the cesium manganese vanadium oxide Cs3Mn3V4O16 (space group P-1) was studied in r2SCAN+U, where its formation energy from the elements equals -2.33 eV/atom.

the silver gold fluoride AgAuF6 (space group P42/mcm) was studied in DFT (PBE), where its V/N equals 14.4 Å3/atom.

the chromium gallium silicide Cr5GaSi2 (space group I4/mcm) was studied in r2SCAN meta-GGA, where its formation energy from the elements equals -0.13 eV/atom.

Within r2SCAN meta-GGA, TiTe (titanium monotelluride) (space group P63/mmc) is found to have a formation energy from the elements of -0.76 eV/atom.

Within r2SCAN meta-GGA, the sodium copper aluminum fluoride NaCuAlF6 (space group P4mm) is found to have a V/N of 12.3 Å3/atom.

the uranium manganese silicide U2Mn3Si (space group P63/mmc) was studied in r2SCAN meta-GGA, where its magnetic moment equals 0.44 μB/atom.

Sr(OH)Cl (strontium hydroxychloride) (space group P63mc) was studied in r2SCAN+rVV10, where its V/N equals 18.2 Å3/atom.

Within r2SCAN+rVV10, the thorium zirconium chloride ThZrCl8 (space group C2) is found to have a formation energy from the elements of -2.30 eV/atom.

the strontium nickel oxide SrNiO2 (space group Cmcm) was studied in HSE06 hybrid DFT, where its magnetic moment equals 0.00 μB/atom.

Within r2SCAN+U, CdNiF4 (space group P21/c) is found to have a magnetic moment of 0.00 μB/atom.

Zr2Se3S (space group P-3m1) was studied in r2SCAN+rVV10, where its area-normalized exfoliation energy equals 18.3 meV/Å².

Within a learned potential, at 300 K with vibrations, on a structure that the potential relaxed and DFT didn't, ZnFe2Te4O12 (space group I-42d) is found to have a MLIP atomic volume at room temperature with phonon contributions of 16.08 Å3/atom.

Within r2SCAN meta-GGA, the platinum boride Pt9B (space group P-31m) is found to have a magnetic moment of 0.00 μB/atom.

Within r2SCAN+rVV10, Fe(OH)2Cl·H2O (space group P1) is found to have a formation energy from the elements of -1.17 eV/atom.

Within DFT (PBE), CePtIn intermetallic (space group P-62m) is found to have a shear modulus of 37.1 GPa and a Young's modulus (Y) of 99 GPa.

CaRuSiH (space group P4/nmm) was studied in r2SCAN meta-GGA, where its V/N equals 16.5 Å3/atom.

Within HSE06 hybrid DFT, B1 magnesium telluride is found to have a theoretical E_g (direct) of 3.04 eV. Experimentally, MgTe (F-43m) has a band gap of 3.67 eV (2 K).

Within r2SCAN meta-GGA, Li2SnSeS2 (space group Cmc21) is found to have a magnetic moment of 0.00 μB/atom.

Within DFT (PBE), SiB2O5 (space group Cc) is found to have a V/N of 12.3 Å3/atom.

GeO2 (space group P-31m) was studied in rev-vdW-DF2, where its V/N equals 16.6 Å3/atom. As measured, GeO2 (P42/mnm) has a volume of 9.26 Å³/atom (diffraction).

the manganese rhodium arsenide MnRhAs (space group P-62m) was studied in DFT (PBE), where its maximum magnetic moment on an individual atom equals 3.35 μ_B, its magnetisation μ_0M equals 0.85 T, its spin polarization ratio at the Fermi energy (absolute value) equals 61 % and its energy by which FM order is favored over the best competing order equals 54 meV per magnetic atom. In the lab, it shows an ordered moment of 3.55 μB (hexagonal Fe2P-type, for Mn, 6 K, neutron diffraction).

Within r2SCAN+rVV10, the cesium gold chloride Cs2AuCl (space group P4/mmm) is found to have a mass density of 5.82 g/cm³, an E_compound − E_competing phases of 18 meV per atom and an energy of cohesion of 2.98 eV/atom.

Within r2SCAN meta-GGA, V4MnRu4Sn (space group R-3m) is found to have a maximum magnetic moment on an individual atom of 2.80 μ_B, a magnetisation μ_0M of 0.04 T, a spin polarization ratio at the Fermi energy (absolute value) of 10 % and an energy by which FM order is favored over the best competing order of 1 meV per magnetic atom.

LiVFeGe (space group F-43m) was studied in DFT (PBE), where its mass density equals 6.61 g/cm³, its E_compound − E_competing phases equals 7 meV per atom and its energy of cohesion equals 4.21 eV/atom.

Within DFT (PBE), KOs2O6 (space group Amm2) is found to have a magnetic moment of 0.00 μB/atom.

Within r2SCAN+rVV10, Rb3Lu3Te2S4 (space group P-3m1) is found to have a mass density of 5.62 g/cm³, an E_compound − E_competing phases of 42 meV per atom and an energy of cohesion of 4.70 eV/atom.

Within r2SCAN+rVV10, FeSeBr (space group Pmn21) is found to have a mass density of 4.45 g/cm³, an E_compound − E_competing phases of 73 meV per atom and an energy of cohesion of 3.48 eV/atom.

Within an optimally tuned hybrid (PBE-based), the lithium magnesium zirconium oxide Li2MgZrO4 (space group I-4m2) is found to have a tuned percentage of short-range HF exchange of 28.9 % and a Wannier spread Ω of the orbital used for tuning of 1.01 Å².

Within r2SCAN meta-GGA, BaOs2O6 (space group C2/m) is found to have a mass density of 7.71 g/cm³, an E_compound − E_competing phases of 48 meV per atom and an energy of cohesion of 5.58 eV/atom.

the strontium lead telluride Sr3PbTe4 (space group Pm-3m) was studied in r2SCAN+rVV10, where its V/N equals 36.4 Å3/atom.

Rb2KAlF6 (space group Fm-3m) was studied in r2SCAN meta-GGA, where its optical dielectric constant calculated with r2SCAN equals 1.98.

Within r2SCAN+rVV10, K2GeTeO6 (space group R3) is found to have a mass density of 4.43 g/cm³, an E_compound − E_competing phases of -12 meV per atom and an energy of cohesion of 4.26 eV/atom.